PBEsol predicts that Au3In2Pd2Sb3 (space group P2/m) has an average first-shell bond length around the Sb site of 3.058 Å.
PET-OMat-S (machine-learned potential) gives As3BiMg6 (space group R-3m) (-0.75% (0001) biaxial strain) a volume of 25.5 Å^3/atom.
PBEsol gives N3NbTi2 (space group P-3m1) a unit-cell parameter a of 3.008 Å, a unit-cell edge length c of 7.434 Å, a calculated density of 6.576 g cm⁻³, a mean distance to the closest neighbouring atom of 2.116 Å, a shortest N–neighbor distance in the first coordination shell of 2.098 Å and a distance from N to its farthest first-shell neighbor of 2.185 Å.
MEAM (force field) predicts that Ni5Pt (space group Cmmm) (-2% uniaxial strain parallel to [001]) has a total energy per atom referenced to zero strain of 1.817 meV atom⁻¹ and a stress along the uniaxial loading direction (positive for tension) of -2.518 GPa.
Stillinger-Weber (force field) gives Cd2HgZnSe4 (space group Cm) (+2% biaxial strain in the (001) plane, other dimensions held) a total energy per atom referenced to zero strain of 8.409 meV atom⁻¹ and an average in-plane stress (tensile positive) of 2.471 GPa.
r²SCAN predicts that MoN3TaW (space group R3) has a volume of 10.3 Å^3/atom.
PBEsol+D3(BJ) gives Ag2CuSn (space group P21/m) (remark: doubtful: it includes the strain energy of another functional's geometry) a formation energy of 0.03 eV per atom.
EAM (force field) predicts that Ni9PdPt2 (space group P4/mmm) has a lowest ω_opt(Γ) (< 0 if imaginary) of 76.99 cm⁻¹.
r²SCAN+D3(BJ) predicts that Al2BaIn2 (space group Imm2) ((001) biaxial strain, ε∥ = +3.6%, ε⊥ = 0) has an average DOS within approximately ±0.2 eV of the Fermi level of 0.291 states/eV per atom.
PET-MAD-S 1.6 (machine-learned potential) predicts that ordered Ga0.5Al1.5O3 (space group Cm) (-1% (100) biaxial strain) has a total energy per atom referenced to zero strain of 2.028 meV atom⁻¹ and an average in-plane stress (tensile positive) of -3.280 GPa.
In experiments on BaBr2 (Pnma), the volume is 33.90 Å³/atom (diffraction). PBEsol predicts that hexagonal BaBr2 has a volume of 32.5 Å^3/atom.
PBEsol predicts that Pd (space group I4/mmm) has an average DOS within approximately ±0.2 eV of the Fermi level of 1.501 states/eV per atom and an average Fermi velocity of 4.218 10⁵ m/s.
PBE predicts that LiMg2Zn (space group Fm-3m) has an average DOS within approximately ±0.2 eV of the Fermi level of 0.262 states/eV per atom, an average Fermi velocity of 10.77 10⁵ m/s, a direction-averaged ωp of 6.760 eV and a mean ρ0 × λ over crystal directions of 12.07 10⁻¹⁶ Ω m².
PBE0 predicts that MnO2 (space group P4_2nm) has a total magnetic moment per atom of 0.00 μB/atom.
TPSS predicts that NbO8Ti2W (space group P2/m) has an average DOS within approximately ±0.4 eV of the Fermi level of 0.480 states/eV per atom.
EAM (force field) predicts that CoNiPt (space group P3m1) (remark: without LO-TO splitting) has a maximum zone-center phonon frequency (no LO-TO splitting) of 278 cm⁻¹.
LDA predicts that V4Zn5 (space group I4/mmm) (+0.8% (001) biaxial strain) has a calculated VBM–CBM gap of 0.00 eV.
PBEsol predicts that CGa2S (space group R3m) (-2% uniaxial strain parallel to [0001]) has a total energy per atom referenced to zero strain of 3.518 meV atom⁻¹ and a stress along the uniaxial loading direction (positive for tension) of -3.329 GPa.
PET-OMAD-S (machine-learned potential) predicts that AuCs2I6In (space group P4/mmm) has a formation energy of -0.94 eV per atom.
PBEsol gives NbO8V3 (space group P2/m) (under +3.6% shear between [100] and [010]) a total magnetic moment per atom of 0.33 μB/atom.
SCAN gives Ba2O6SnTi (space group P4/mmm) (+1.2% uniaxial strain parallel to [001]) an average electron effective mass of 0.39 m₀.
MACE-MPA-0 (machine-learned potential) gives Ta3NbTi2C6 (space group C2) (at 5 GPa) a volume of 10.7 Å^3/atom.
r²SCAN predicts that AsCu2Fe2P (space group P4mm) has a total magnetic moment per atom of 0.11 μB/atom.
HSE06 gives O6RuSr2Ti (space group P4/mmm) (at 4 GPa) (remark: doubtful) a total magnetic moment per atom of 0.20 μB/atom.